compound	symmetry	case	theory	theoretical Eg [eV]	experiment
AuAgSn2	P3m1	on the lattice of AuCuSn2	PBE	0.0	-
zincblende gallium monoarsenide	-	-	PBE0	1.5	band gap 1.35 eV (ZnS type, 298 K)
NaCl-type mercury(II) telluride	-	-	HSEsol	0.0	HgTe (F-43m): band gap 0.0 eV (300 K)
VSnSe₄	-	freestanding sheet, in-plane uniaxial ε = +1%, ⊥ shortest lattice translation	PBE	0.0	-
1T-SnSSe	-	(0001) in-plane biaxial strain of +0.75%	PBE+D3(BJ)	0.7	SnSSe (alloy, P-3m1): band gap 1.59 eV (nanostructure, diffuse reflectance)
SrAl₂SnO₆	#155	-	HSE06@PBE	2.2	-
SnS₂ (stannic sulfide)	-	freestanding sheet	PBE	1.6	-
InAlO3	R3m	-2.25% biaxial strain in the (10-10) plane, other dimensions held	PBE	2.3	-
AgAl	#187	-	LDA+SOC	0.0	-
double perovskite Na₂LiAlH₆	-	uniaxial strain ∥ [110]: +2%	GW (G0W0 from PBE)	4.9	-
MnFe₂	#12	(001) in-plane biaxial strain of -0.75%	PBEsol	0.0	-
In₅AlN₆	#8	pressurized to 10 GPa	HSE06@PBE	1.4	-